Crystal	Symmetry	Case	Method	Remark	Result	measured
rhombohedral Al₄C₃	-	-	PBE+D3	-	hole mass (harmonic mean over directions) 0.786 m_e	-
β-NaS	P6₃/mmc, #194	-	DFT (PBEsol)	without LO-TO splitting	highest zone-center phonon 442 cm-1	highest zone-centre phonon = 450 cm⁻¹ (powder, Raman)
InSbSe₂	I4/mcm, #140	-	PET-OMAD-S (machine-learned potential)	-	formation energy -0.10 eV/atom	-
NbTiHf₂N₄	Pmmm, #47	-	DFT (PBEsol)	-	density of states within about 0.2 eV of the Fermi level 0.384 states/eV per atom	-
CrMn₂CP	Cmcm, #63	-	DFT (PBE)	-	magnetic moment 0.97 μB/atom	-
TiAl₂SrO₆	P4/mmm, #123	-	hybrid DFT (HSE06)	-	calculated smallest direct gap 1.748 eV	-
InPO₄	Pnma, #62	uniaxial [010] strain of +2.4%, laterally clamped	PBE0@PBE	-	calculated band gap 5.47 eV	unstrained InPO4 (orthorhombic, Cmcm): band gap = 4.5 eV
MoS₂	-	sheet	SevenNet-l3i5 (machine-learned potential)	-	mean in-plane Young's modulus of the sheet 91.47 N/m	-
GeZn2PSb	P4mm	at 6 GPa	MACE-MPA-0 (machine-learned potential)	-	volume 20.1 Å³/atom	-
GaBPAs	R3m, #160	-	PET-MAD-S 1.6 (machine-learned potential)	-	formation energy -0.07 eV/atom	-
cubic CaZrO3	Pm-3m	-	DFT (PBEsol)	-	formation energy -3.23 eV/atom	CaZrO3 (Pnma): formation enthalpy = -1767 kJ/mol (298 K, Kubaschewski's thermochemical tables)
MoW₂O₉	Cmmm, #65	under uniaxial strain of +1.6% in the [001] direction	DFT (PBE)	-	longest distance from Mo to its first shell of neighbours 1.945 Å; mean transverse strain -0.111 %	-
1T-SnSe2	P-3m1	-	DFT (LDA)	-	volume 24.5 Å³/atom	volume = 25.73 Å³/atom (diffraction)
PbHfSr₂O₆	Fm3̄m, #225	-	DFT (LDA)	-	electron effective mass 0.32 m_e	-
antiperovskite PbCa₃O	-	-	AM05	-	volume 22.3 Å³/atom	volume = 22.77 Å³/atom (diffraction)
VGaCGe	P3m1, #156	at 1.5 GPa	revPBE	doubtful	largest spin moment on one atom 1.506 μB	-
AlAg₂Co	P3m1, #156	-	PET-OMat-S (machine-learned potential)	-	formation energy 0.04 eV/atom	-
TiO₂-II	Pbcn, #60	under uniaxial strain of +1.6% in the [001] direction	GFN1-xTB (tight binding)	-	energy relative to the unstrained cell 1.628 meV/atom; uniaxial stress, positive in tension 3.513 GPa	-
HgCaBr₃	R3c, #161	-	PET-MAD-S 1.6 (machine-learned potential)	-	shear modulus (Hill average) 5.68 GPa; Young's modulus (Hill average) 15.94 GPa; elastic constant C11 34.51 GPa; elastic constant C12 27.76 GPa; elastic constant C13 23.55 GPa; elastic constant C33 32.31 GPa	-
Al₂Ru	I4/mmm, #139	-	DFT (PBEsol)	-	lattice constant a 3.127 Å; lattice constant c 8.428 Å; density 6.247 g/cm³; mean distance to the nearest neighbour 2.587 Å; shortest distance from Ru to its first shell of neighbours 2.587 Å; longest distance from Ru to its first shell of neighbours 3.127 Å	Al2Ru (Fddd): density = 6.206 g/cm³ (X-ray)
cuprite (Cu₂O)	-	-	DFT (PBEsol)	-	lattice constant a 4.249 Å; density 6.196 g/cm³; mean distance to the nearest neighbour 1.840 Å; shortest distance from O to its first shell of neighbours 1.840 Å; longest distance from O to its first shell of neighbours 1.840 Å	a = 4.27 Å (cubic, 300 K), density = 6 g/cm³ (cubic, 298 K)
ZrVTi2Ge2Si6	C2	on the lattice of HfZrTi2Ge2Si6	DFT (r2SCAN)	doubtful: the average over energy may be far from the value at the Fermi level itself, and can even change the other way	density of states within about 0.4 eV of the Fermi level 0.326 states/eV per atom	-
NiRhAsBi	P3m1	-	DFT (PBEsol)	-	calculated band gap 0.00 eV	-
grattarolaite (Fe₃PO₇)	-	-	AM05	not the ground state	magnetic moment 1.36 μB/atom	-
K2AgGaF6	Fm-3m	-	DFT (PBEsol)	-	lowest optical phonon at the zone centre (negative if imaginary) -79.69 cm⁻¹	-
AlGaIn₂Se₆	R3, #146	-	PBEsol+D3(BJ)	-	calculated band gap 0.00 eV	-
Mg2TiGeO6	R3	-1.6% biaxial strain in the (10-10) plane	DFT (PBE)	-	electron effective mass 1.41 m_e	-
CrCl3	-	sheet, +1% biaxial strain in its plane	DFT (PBEsol)	-	mean distance to the nearest neighbour 2.330 Å; height between the outermost atoms 2.624 Å; shortest distance from Cr to its first shell of neighbours 2.330 Å; longest distance from Cr to its first shell of neighbours 2.330 Å	-
NbTi₂Zr₂N₅	C2/m, #12	biaxially strained by -3% in the (001) plane, cell otherwise fixed	SCAN	-	density of states within about 0.2 eV of the Fermi level 0.358 states/eV per atom	-
4H-Ge	-	under biaxial strain of +1.5% in the (0001) plane	Tersoff (force field)	-	lowest optical phonon at the zone centre (negative if imaginary) 73.18 cm⁻¹	-
Al₂CTe	R3m, #160	+4.5% [11̄00]/[0001] shear strain	DFT (PBEsol)	without LO-TO splitting	highest zone-center phonon 684 cm-1	-
Al₄PAs₂Sb	Pmm2, #25	under biaxial strain of +2% in the (001) plane	DFT (PBEsol)	-	lattice constant a 4.146 Å; lattice constant b 8.312 Å; lattice constant c 5.601 Å; density 3.531 g/cm³; mean distance to the nearest neighbour 2.459 Å; shortest distance from P to its first shell of neighbours 2.382 Å	-